Calculated properties

Within HSE06@PBE, Zn₂GeSiN₄ (Pc) is found to have a theoretical largest gap near E_F of 4.114 eV and a theoretical E_gap (HOMO-LUMO) of 4.114 eV. A lithium-on-zinc substitution in MgZnO₂ (R3̄m) (substitution level 1/8) was studied in HSE, where its theoretical largest gap near E_F equals 4.025 eV, its theoretical E_gap (HOMO-LUMO) equals 0.000 eV, its total spin magnetic moment of the cell equals 0.995 μB and its largest local magnetic moment (spin contribution) equals 0.175 μB. Experimentally, MgZnO2 (alloy, P63mc) has a band gap of 4.5 eV (film). HfS2 (I-42d) was studied in LDA, where its theoretical largest gap near E_F equals 2.194 eV and its theoretical E_gap (HOMO-LUMO) equals 2.194 eV. When HfS2 (phase not stated) is measured, the band gap is 1.96 eV (single crystal, 298 K, indirect, E perpendicular to c, optical transmission). Within HSE06@PBE, a neutral S vacancy (next to 4 Zn) in MgHgZn3S5 (Cm) (30-atom cell) is found to have a theoretical largest gap near E_F of 2.110 eV and a theoretical E_gap (HOMO-LUMO) of 2.110 eV. Within LDA, As substituting for S (3-fold site) in PbHgS2 (R3m) (7.14% As) is found to have a theoretical largest gap near E_F of 0.437 eV and a theoretical E_gap (HOMO-LUMO) of 0.000 eV. Within HSE06@PBE, a neutral tin-on-germanium antisite (site 1 of 3) in SnGe₃Si₂N₈ (Pm) (calculated in a cell of 28 atoms) is found to have a theoretical largest gap near E_F of 3.506 eV and a theoretical E_gap (HOMO-LUMO) of 3.506 eV. Within SCAN, a selenium-on-tellurium substitution in rock-salt PbTe (substitution level 1/16) is found to have a theoretical largest gap near E_F of 0.757 eV and a theoretical E_gap (HOMO-LUMO) of 0.757 eV. Experiment gives undoped PbTe (Fm-3m) a band gap of 0.32 eV (298 K). Hf₃ZrO₈ (Pmm2) was studied in PBE0@PBE, where its theoretical largest gap near E_F equals 7.086 eV and its theoretical E_gap (HOMO-LUMO) equals 7.086 eV. HfZr₂TiO₈ (Cmm2) was studied in r²SCAN, where its theoretical largest gap near E_F equals 3.002 eV and its theoretical E_gap (HOMO-LUMO) equals 3.002 eV. Na4PBr (R-3m) was studied in PBE0 (remark: doubtful), where its theoretical largest gap near E_F equals 1.104 eV. Within HSE, CdPtF₆ (R3̄) is found to have a theoretical largest gap near E_F of 4.428 eV and a theoretical E_gap (HOMO-LUMO) of 4.428 eV. Within HSE06@PBE, a sulfur-on-oxygen substitution (site 2 of 6) in MgZn₅O₆ (P3m1) (substitution level 1/18) is found to have a theoretical largest gap near E_F of 2.423 eV and a theoretical E_gap (HOMO-LUMO) of 2.423 eV. GeSi2N4 (I-42d) was studied in HSE06@PBE, where its theoretical largest gap near E_F equals 4.610 eV and its theoretical E_gap (HOMO-LUMO) equals 4.610 eV. Within PBE0@PBE, MgZnSiGeO₆ (R3) is found to have a theoretical largest gap near E_F of 5.995 eV and a theoretical E_gap (HOMO-LUMO) of 5.995 eV. Cs₅AgSe₃ (P31m) was studied in HSEsol, where its theoretical largest gap near E_F equals 1.683 eV and its theoretical E_gap (HOMO-LUMO) equals 1.683 eV. Within HSE, a neutral carbon vacancy defect in Sn₃SiC₄ (P4̄3m) (calculated in a cell of 32 atoms) is found to have a theoretical largest gap near E_F of 1.259 eV and a theoretical E_gap (HOMO-LUMO) of 0.000 eV.